Computed values

HSE06 run on KPbBP₂O₈ (Cc, #9) finished: calculated least direct gap = 6.22 eV, calculated band gap with spin-orbit coupling = 5.48 eV
r2SCAN+U run on Sr₆YMn(BO₃)₆ (P-1, #2) finished: calculated least direct gap = 1.48 eV, calculated band gap with spin-orbit coupling = 1.48 eV
HSE06 run on Li₅AlO₄ (pentalithium aluminate) (Pbca, #61) finished: calculated least direct gap = 6.63 eV
HSE06 run on Cu₄TiSe₄ (P-43m, #215) finished: calculated least direct gap = 2.28 eV; vs lab value: smallest direct gap 1.35 eV (cubic, Cu-disordered, powder, UV-Vis spectrophotometry)
r2SCAN+U run on Ho₂Mn₂O₇ (Fd-3m, #227) (remark: 4f levels left out) finished: calculated least direct gap = 1.80 eV
HSE06 run on hexagonal lanthanum oxysulfide finished: calculated least direct gap = 4.42 eV, density = 5.77 g/cm³, energy above competing phases = -117 meV/atom; vs lab value: density 5.81 g/cm³ (hexagonal)
HSE06 run on RbLiMoO4 (Cc) finished: calculated least direct gap = 6.17 eV
HSE06 run on TlCu2Se3 (C2/m) finished: calculated least direct gap = 1.12 eV, calculated band gap with spin-orbit coupling = 1.06 eV, density = 6.55 g/cm³, energy above competing phases = 36 meV/atom
HSE06 run on Li₃BiS₃ (R-3, #148) finished: calculated least direct gap = 3.18 eV
HSE06 run on Sr₃Ga₂O₆ (I4/mmm, #139) finished: calculated least direct gap = 3.59 eV, calculated band gap with spin-orbit coupling = 2.86 eV, density = 5.54 g/cm³, energy above competing phases = 40 meV/atom
HSE06 run on K₂SO₃ (potassium sulphite) (P-3m1, #164) finished: calculated least direct gap = 6.57 eV
HSEsol run on Ca₃MoO₆ (P2₁/c, #14) finished: calculated least direct gap = 4.13 eV, calculated band gap with spin-orbit coupling = 3.90 eV, density = 4.17 g/cm³, energy above competing phases = 13 meV/atom